DFT results

GGA-PBEsol gives cubic lead zirconate [Pm-3m] (started as Pmmm) a volume per atom of 14.1 Å^3/atom. Experimentally, PbZrO3 (Pbam) has a volume of 14.25 Å³/atom (300 K, diffraction).
GGA-PBEsol predicts that PtNi3Si4 [Pm] has a volume per atom of 12.6 Å^3/atom.
revPBE predicts that VAl2 [P6/mmm] has a volume per atom of 15.1 Å^3/atom.
PET-OMat-S (machine-learned potential) gives FeCo9 [Amm2] (-1% uniaxial strain along [010]) a volume per atom of 10.7 Å^3/atom.
GGA-PBE predicts that Cu2InScO4 [P-3m1] has a volume per atom of 13.7 Å^3/atom.
GGA-PBEsol gives Mg3InAlO6 [R3m] a volume per atom of 11.9 Å^3/atom.
CHGNet 0.3.0 (machine-learned potential) predicts that tetragonal molybdenum dioxide (+1.2% uniaxial strain along [001]) has a volume per atom of 12.2 Å^3/atom. Measurements on unstrained MoO2 (P42/mnm) find a volume of 11.02 Å³/atom (diffraction).
SevenNet-0 (machine-learned potential) gives ordered Sn1.5Ge0.5SiN4 [Pm] (+1.6% biaxial strain in the (010) plane) a volume per atom of 14.5 Å^3/atom.
PET-OMat-S (machine-learned potential) gives ordered Ge1.5Sn1.5N4 [P-6] a volume per atom of 14.7 Å^3/atom.
SevenNet-l3i5 (machine-learned potential) gives HfWO5 [Pmn2_1] a volume per atom of 14.7 Å^3/atom.
MACE-MPA-0 (machine-learned potential) predicts that Hf5SnN6 [C2/m] (+1.2% biaxial strain in the (010) plane) has a volume per atom of 12.3 Å^3/atom.
GGA-PBEsol gives ordered In0.5Ga0.25Al0.25Sb [P3m1] a volume per atom of 31.7 Å^3/atom.
revPBE predicts that α-sodium cobalt oxide (at 20 GPa) has a volume per atom of 8.8 Å^3/atom.
SevenNet-0 (machine-learned potential) predicts that MgZnSnO4 [Imma] has a volume per atom of 12.2 Å^3/atom.
GGA-PBEsol gives ordered Hg0.5Zn0.5S0.375Te0.625 [P3m1] (+3.6% uniaxial strain along [1-100]) a volume per atom of 28.1 Å^3/atom.
PET-MAD-S 1.6+D3(BJ) (machine-learned potential) gives Ca3MgF8 [Cmmm] (-2% biaxial strain in the (010) plane) a volume per atom of 12.1 Å^3/atom.
PET-OMat-S (machine-learned potential) predicts that Fe2CoNi [P4/mmm] (-1% biaxial strain in the (100) plane) has a volume per atom of 11.4 Å^3/atom.
Stillinger-Weber (force field) predicts that ordered ZnS0.5Se0.5 [P3m1] has a volume per atom of 21.4 Å^3/atom.
PBE+D4 predicts that ordered Ga0.4Al0.6P [I-4m2] has a volume per atom of 20.2 Å^3/atom.
DFT-LDA gives Pt3Fe [P4/mmm] (+0.8% uniaxial strain along [100]) a volume per atom of 14.1 Å^3/atom. As measured, unstrained Pt3Fe (Pm-3m) has a volume of 14.42 Å³/atom (diffraction).
WC gives simple cubic antimony a volume per atom of 29.1 Å^3/atom. As measured, it has a volume of 31.55 Å³/atom (diffraction).
GFN1-xTB (tight binding) gives GeSi2N4 [Cc] (-0.5% uniaxial strain along [010]) a volume per atom of 10.8 Å^3/atom.
DFT-LDA predicts that GaBAs2 [R3m] (at 3 GPa) has a volume per atom of 17.4 Å^3/atom.
GGA-PBEsol predicts that CrFeNi2 [Pmmm] has a volume per atom of 10.7 Å^3/atom.
PET-OMat-S (machine-learned potential) gives BaCaVO4 [I4mm] (+1.5% biaxial strain in the (100) plane) a volume per atom of 14.8 Å^3/atom.
GGA-PBEsol predicts that IrSn2 [Fm-3m] has a volume per atom of 21.3 Å^3/atom. As measured, it has a volume of 21.22 Å³/atom (diffraction).
PET-OMat-S (machine-learned potential) gives B1 niobium carbide (+1.5% biaxial strain in the (001) plane) a volume per atom of 11.7 Å^3/atom. Experimentally, unstrained NbC (Fm-3m) has a volume of 11.16 Å³/atom (diffraction).
PET-OMat-S (machine-learned potential) predicts that CuFeC2O6 [R-3] has a volume per atom of 9.8 Å^3/atom.
PET-OMAD-S (machine-learned potential) predicts that K2SeBr6 [Fm-3m] has a volume per atom of 30.8 Å^3/atom. In the lab, it shows a volume of 30.91 Å³/atom (diffraction).
GGA-PBEsol predicts that SnGe4SiN8 [Pm] (-2.4% uniaxial strain along [100]) has a volume per atom of 12.5 Å^3/atom.
r²SCAN gives Ga7Te10 [R32] a volume per atom of 32.5 Å^3/atom. Experiment gives Ga7Te10 (R32) a volume of 31.10 Å³/atom (diffraction).
MACE-MPA-0 (machine-learned potential) gives ScInGa2O6 [R3] (+0.8% biaxial strain in the (0001) plane) a volume per atom of 11.3 Å^3/atom.